Computed values

According to r2SCAN meta-GGA, Sn4S5Te3 in R3m has a N(E) within ~0.4 eV of E_F of 0.163 states/eV per atom, a G_H of 18.06 GPa, a modulus of elasticity (Hill average) of 46.56 GPa, a C11 of 64.56 GPa, a C12 of 30.66 GPa and a C13 of 18.85 GPa.

At the DFT (PBEsol) level, a neutral Au vacancy in AuMnSn in F-43m (24-atom cell) shows a N(E) within ~0.4 eV of E_F of 0.363 states/eV per atom, a spin polarization ratio near the Fermi energy of 14.59 % and a maximum site-projected spin moment of 3.840 μB.

According to DFT-LDA, ordered Zn₀.₅Cd₀.₅O in P4/mmm has a N(E) within ~0.4 eV of E_F of 0.043 states/eV per atom.

At the DFT (PBE) level, a neutral missing Se atom (v_Se) (site 5 of 5) in Pt₃TeSe₅ in P3m1 (36-atom cell) shows a N(E) within ~0.4 eV of E_F of 0.322 states/eV per atom.

According to DFT (PBEsol), HfTaSi in Pnma has a N(E) within ~0.4 eV of E_F of 0.500 states/eV per atom.

At the DFT (PBE) level, a neutral Ti vacancy in YTiSi in P4/nmm (24-atom cell) shows a N(E) within ~0.4 eV of E_F of 1.143 states/eV per atom, a spin polarization ratio near the Fermi energy of -5.99 % and a maximum site-projected spin moment of 0.357 μB.

According to DFT (PBE), Hf₃ZrCN₃ in Pmm2 has a N(E) within ~0.4 eV of E_F of 0.279 states/eV per atom.

At the revPBE level, N substituting for O in PtCoO2 in R-3m (12.5% N) (remark: doubtful) shows a N(E) within ~0.4 eV of E_F of 0.345 states/eV per atom.

According to DFT (PBEsol), Rh2CoNiAl4 in P4/mmm has a N(E) within ~0.4 eV of E_F of 0.471 states/eV per atom, a spin polarization ratio near the Fermi energy of 5.05 % and a maximum site-projected spin moment of 0.203 μB.

At the r2SCAN meta-GGA level, a neutral As interstitial in CuPt-ordered Ga2AsSb in R3m (28-atom cell) shows a N(E) within ~0.4 eV of E_F of 0.109 states/eV per atom.

According to r2SCAN meta-GGA, Mg₂Cu₃Si in P6₃/mmc has a N(E) within ~0.4 eV of E_F of 0.218 states/eV per atom.

At the DFT (PBEsol) level, a Hf dopant on a Ti site (Hf_Ti) in TiNiSi₂ in Pmn2₁ (25% Hf) shows a N(E) within ~0.4 eV of E_F of 0.389 states/eV per atom.

At the WC level, Pd substituting for Co (next to 5 Co, 2 Ge, 3 Ni and 3 Si) in Co3NiSiGe in Pm (16.7% Pd) shows a N(E) within ~0.4 eV of E_F of 0.822 states/eV per atom, a spin polarization ratio near the Fermi energy of -29.37 %, a total magnetic moment per cell of 2.56 μB and a maximum site-projected spin moment of 0.687 μB.

At the DFT (PBE) level, a Cd dopant on an In site (Cd_In) (3-fold site) in In₂NAs in R3m (under -2% of biaxial strain in the (0001) plane (on the ordered crystal's own axes), 25% Cd) shows a N(E) within ~0.4 eV of E_F of 0.263 states/eV per atom.

At the RPBE level, Nb2AlC MAX phase in P63/mmc shows a N(E) within ~0.4 eV of E_F of 0.370 states/eV per atom.

According to SCAN, ordered Si₁.₅Ge₀.₅C in Imm2 has a N(E) within ~0.4 eV of E_F of 0.123 states/eV per atom.

According to DFT-LDA, an As dopant on a Te site (As_Te) in pyrite-type rhodium ditelluride (1 in 16) has a N(E) within ~0.4 eV of E_F of 0.607 states/eV per atom.

According to DFT (PBEsol), As substituting for Sn (next to 2 Ge and 2 Sn) in Sn2GeSi in Pmm2 (25% As) has a N(E) within ~0.4 eV of E_F of 0.338 states/eV per atom.

According to DFT-LDA, a neutral Al interstitial (Alᵢ) in Zr₄Al₂CN in P3̄m1 (32-atom cell) has a N(E) within ~0.4 eV of E_F of 0.366 states/eV per atom.

According to DFT-LDA, a Ge dopant on a P site (Ge_P) (next to 3 Al and 1 In) in In₂AlN₂P in P3m1 (1 in 6) has a N(E) within ~0.4 eV of E_F of 0.125 states/eV per atom.

According to DFT (PBE), Si₂CGe in P3m1 has a N(E) within ~0.4 eV of E_F of 0.141 states/eV per atom.

As measured, Fe3N (P6322) has an ordered moment of 2.2 μB (powder, for Fe, 4.2 K, time-of-flight neutron diffraction). At the r2SCAN meta-GGA level, Fe3N in P6322 shows a N(E) within ~0.4 eV of E_F of 0.683 states/eV per atom, a spin polarization ratio near the Fermi energy of -31.23 % and a maximum site-projected spin moment of 2.511 μB.

According to revTPSS, a Cu dopant on a Ni site (Cu_Ni) (next to 6 Al and 7 Ni) in Ni₅Al₃ in Cmmm (under -2% of biaxial strain in the (001) plane ({110} on the underlying tetragonal axes), 10% Cu) has a N(E) within ~0.4 eV of E_F of 0.473 states/eV per atom.

At the revTPSS level, a neutral B interstitial in Pd3Ru in P63/mmc (24-atom cell) shows a N(E) within ~0.4 eV of E_F of 1.263 states/eV per atom, a spin polarization ratio near the Fermi energy of -2.50 %, a total magnetic moment per cell of 9.685 μB and a maximum site-projected spin moment of 1.212 μB.